Simulation summary

(10-10) Pb2SnSeTe2 surface (P-3m1), 15.7 Å film
functional: PET-OMat-S (machine-learned potential)
surface energy: 0.28 J/m2

CaHfNi2C2 (P-4m2)
functional: PBEsol
density of states within about 0.4 eV of the Fermi energy: 0.460 states/eV per atom

zinc-blende indium antimonide, neutral native In interstitial, 32-atom cell
functional: PBEsol
theoretical E_gap (HOMO-LUMO): 0.000 eV

SbBr3 (R-3), sheet, 2 layers
functional: r²SCAN+D3(BJ)
mean NN distance: 2.605 Å
height difference Δz between the highest and lowest atoms: 9.703 Å
average interlayer spacing: 6.430 Å

Mg2CdS3 (Cmc2_1)
functional: PBEsol
density ρ: 3.063 g cm⁻³
mean NN distance: 2.456 Å
unit-cell parameter a: 12.15 Å
b-axis length: 7.016 Å
lattice parameter c: 6.543 Å
Cd–neighbour distance averaged over the 4 closest atoms: 2.529 Å

Cd2HgZn2S5 (R3m)
functional: MACE-MPA-0 (machine-learned potential)
E_f: -0.58 eV per atom

WMoSe4 (C2/m), ultrathin sheet, 2 layers
functional: r²SCAN+D3(BJ)
mean NN distance: 2.527 Å
height difference Δz between the highest and lowest atoms: 9.869 Å
average interlayer spacing: 6.542 Å

(0 0 1) monoclinic zirconia surface (P2_1/c), 7.8 Å film
functional: r²SCAN
electron affinity χ: 3.12 eV
lab value: ZrO2 (phase not stated): electron affinity 2.07 eV

BiAsSe2Te (R3m), ultrathin sheet, 1 layer
functional: PBE+D3(BJ)
remark: doubtful
electron affinity χ: 4.76 eV

(0 0 1) B20-type manganese monogermanide surface, 7.0 Å film
functional: PBEsol
total magnetic moment per atom: 1.04 Bohr magnetons per atom

Ge2Sb4SeTe7 (P1), neutral Se on the Ge site (site 2 of 2), 28-atom cell, from the pure elements
functional: r²SCAN
remark: doubtful: it includes the strain energy of another functional's geometry
defect formation energy: 0.80 eV

TaMoS2Se2 (P-6m2), As incorporated on the S sublattice, 1 in 8
functional: PBE+D3(BJ)
substitution energy E_sub: 1.59 eV

Ruddlesden-Popper Ba2PbO4 (I4/mmm), (001) surface, 13.3 Å film
functional: PBE+D3(BJ)
remark: doubtful: it includes the strain energy of another functional's geometry
surface energy: 0.73 J/m2

ReSTe (I-4m2), neutral S vacancy, 24-atom cell, from the pure elements
functional: PBE
defect formation energy: 3.56 eV

Ta2PdS6 (C2/m), neutral S vacancy (site 1 of 3), 27-atom cell, from the pure elements
functional: PBE
remark: doubtful: it includes the strain energy of another functional's geometry
defect formation energy: 1.56 eV

β-Ga2O3 (C2/m), (100) surface, 18.2 Å film
functional: PBEsol
remark: doubtful: it includes the strain energy of another functional's geometry
surface energy: 0.72 J/m2

(0 1 0) SiGe surface (Cm), 5.9 Å film, hydrogen-capped
functional: PBEsol
surface energy γ relative to the bulk crystal and gas-phase H2: 0.265 J/m2

GeSi15 (Amm2), neutral Si vacancy defect (site 4 of 8), 32-atom cell
functional: SCAN
theoretical E_gap (HOMO-LUMO): 0.000 eV

CdZnSSe (R3m), neutral S vacancy defect, 28-atom cell, from the pure elements
functional: PBEsol
defect formation energy: 2.43 eV

(1 0 0) double perovskite Sr2CoReO6 surface, 8.4 Å film
functional: PBE
remark: not the ground state; doubtful
VBM depth below vacuum: 4.19 eV

Ti3Sn (Pm-3m), (111) surface, 9.6 Å film
functional: PBE
surface energy: 1.40 J/m2

InSbSe3 (R3m), sheet, 1 layer
functional: rVV10
theoretical Eg (direct): 1.171 eV
lab value: bulk InSbSe3 (Pnma): band gap 0.92 eV (optical measurement)

TaMoSe4 (Cm)
functional: PBE+D3(BJ)
E_f: -0.74 eV per atom

NiB (nickel monoboride), (001)-oriented film, about 9 Å thick, with P for the outermost B
functional: PBEsol
WF: 4.79 eV

Hf4CoIr3Sb4 (P-43m), Sn substituting for Sb, 1 in 8
functional: rev-vdW-DF2
remark: doubtful: it includes the strain energy of another functional's geometry
substitution energy E_sub: 0.69 eV

beta-gallium(II) sulfide, ultrathin sheet, 4 layers
functional: HSE06
electron affinity χ: 3.75 eV

(1 1 0) rock-salt lithium iodide surface, 4.3 Å film
functional: r²SCAN+D3(BJ)
remark: doubtful: it includes the strain energy of another functional's geometry
surface energy: 0.24 J/m2

Ga3AsN2 (Cmc21), neutral As vacancy, 36-atom cell, from the pure elements
functional: SevenNet-0+D3(BJ) (machine-learned potential)
defect formation energy: 1.53 eV

Ti2ZrCN2 (I4mm), neutral N-on-C antisite, 30-atom cell, from the pure elements
functional: PET-MAD-S 1.6 (machine-learned potential)
defect formation energy: -1.63 eV

3C-SiC (F-43m), neutral C vacancy, 54-atom cell, C-rich
functional: MACE-MPA-0 (machine-learned potential)
defect formation energy: 3.16 eV

WSSe (R3m)
functional: GFN1-xTB (tight binding)
theoretical max. energy gap near EF: 1.518 eV
theoretical E_gap (HOMO-LUMO): 1.518 eV
lab value: WSSe (R3m): optical gap 1.84 eV (film, 1 layer, photoluminescence band centre)

B2 MgAg (Pm-3m)
functional: PBEsol
bulk modulus B0: 73 GPa
lab value: bulk modulus 66 GPa